1. L10 CoPd, +2% biaxial strain in the (001) plane: PBEsol N(E) within ~0.2 eV of E<sub>F</sub> 1.378 states/eV per atom, ⟨v<sub>F</sub>⟩ 2.971 10⁵ m/s, electron spin polarization in an energy window around E<sub>F</sub> -80.00 %, max. atomic spin moment m<sub>s</sub> 1.912 μ_B, strain energy 8.876 meV per atom, average in-plane stress (tensile positive) 5.059 GPa [experiment: unstrained Co0.5Pd0.5 (alloy, Fm-3m): ordered moment 1.97 μB (for Co, magnetic diffuse neutron scattering)]
2. L12 TaCo3 (Pm-3m): PBEsol N(E) within ~0.2 eV of E<sub>F</sub> 1.019 states/eV per atom, ⟨v<sub>F</sub>⟩ 2.483 10⁵ m/s